First-principles data

## Cu2 Mg1 Y1 in P63/mmc
DFT-PBEsol results
formation energy: -0.20 eV atom⁻¹

## Fe1 Mn3 Ni2 in P4/mmm, +3% biaxial strain in the (110) plane
BLYP results
remark: doubtful: the cells may be in different spin or electronic states, so their differences needn't come from the stated change
net magnetization: 2.33 μB per atom

## Ta2 V3 W1 in R-3m
DFT-r2SCAN results
V/N: 15.5 Å³/atom

## Hf2TaIrO8 in Cmm2
PET-MAD-S 1.6 (machine-learned potential) results
V/N: 11.9 Å³/atom

## C3 Si5 in I-42m
non-SCC DFTB (tight binding) results
V/N: 14.2 Å³/atom

## SrPdP in P63/mmc
DFT-PBEsol results
remark: doubtful
phonon contribution to the c-axis resistivity at 300 K: 516.9 μΩ·cm

## Hf2 Nb1 O8 Sc1 in I-4
MACE-MPA-0 (machine-learned potential) results
remark: without LO-TO splitting
maximum zone-center phonon frequency (no LO-TO splitting): 786 cm⁻¹

## As2 Ga2 In1 Sb1 in Cm
DFT (LDA) results
formation energy: -0.17 eV atom⁻¹

## L12 TaRh3
TM results
V/N: 14.4 Å³/atom
expt.: volume 14.38 Å³/atom (diffraction)

## Ti2CO in P-3m1
SevenNet-0 (machine-learned potential) results
remark: without LO-TO splitting
maximum zone-center phonon frequency (no LO-TO splitting): 655 cm⁻¹

## C4 Si1 Ti2 W1 in P3m1
DFT-PBEsol results
K0: 200 GPa

## L12 Pt3Sn in Pm-3m, -0.5% biaxial strain in the (111) plane
HISS+SOC results
V/N: 15.9 Å³/atom
expt.: unstrained Pt3Sn (Pm-3m): volume 16.00 Å³/atom (diffraction)

## Fe2 V1 in I4/mmm
DFT-PBEsol results
remark: doubtful
V/N: 11.4 Å³/atom

## NiAs-type PdTe
DFT-PBEsol results
V/N: 21.0 Å³/atom
expt.: volume 21.17 Å³/atom (diffraction)

## F3 Fr1 K2 in P-3m1, -1.2% uniaxial strain along [0001]
DFT-PBEsol results
remark: without LO-TO splitting
maximum zone-center phonon frequency (no LO-TO splitting): 267 cm⁻¹

## Sb1 Sn1 Ti2 Zr2 in I4mm
r2SCAN+SOC results
V/N: 20.7 Å³/atom